Simulation summary

According to DD-r²SCANH with spin-orbit coupling, BeO7Si2Sr2 (P-421m, #113) has a DD-r²SCANH Eg(min. direct) − Eg(fundamental) of 0.20 eV.

At the r2SCAN level, the GaMn5(131) surface (Cmmm, #65) shows a specific surface energy of 1.43 J/m2.

Measurements on Ag3Ge5P6 (I-43m) find a band gap of 0.76 eV (single crystal, p-type). According to G0W0 with spin-orbit coupling, Ag3Ge5P6 (I-43m, #217) has a calculated electronic band gap of 0.89 eV.

At the r²SCAN+U level, Ca2CrMoO6 (C2/m) shows a maximum local magnetic moment of 2.33 Bohr magnetons, a Js of 0.00 T and an energy advantage of parallel spin alignment over the best alternative arrangement of -71 meV per magnetic atom.

At the r²SCAN+U level, CoO8V3 (Iba2, #45) shows a bulk elastic modulus of 122 GPa.

As measured, TiSe2 (P-3m1) has a volume of 21.60 Å³/atom (diffraction). At the r²SCAN+rVV10 level, TiSe2 (titanium diselenide) (R-3m, #166) (NM calculation) shows an atomic volume of 22.7 Å^3/atom.

At the r²SCAN+rVV10 level, CaMgSb (I4/mmm, #139) shows a calculated electronic band gap of 0.00 eV.

According to r2SCAN, CuBe2GaS4 (I-42m) has an atomic volume of 16.4 Å^3/atom.

At the r²SCAN+rVV10 level, the KPb4Se5(31-2) surface (C2/m, #12) shows a specific surface energy of 0.33 J/m2.

At the r2SCAN level, the (110) surface of Mg4PtCu (I422) shows a specific surface energy of 1.08 J/m2.

At the HSE06, as a correction to r²SCAN+rVV10 level, the BaCrF5(001) surface (P212121, #19) shows a HSE06 ionization potential of 7.16 eV and an electron affinity χ of the lowest-energy surface calculated with HSE06 of 1.30 eV.

At the r2SCAN level, O48Ru15Sr16 (P-1, #2) shows an E_f of -2.05 eV atom⁻¹.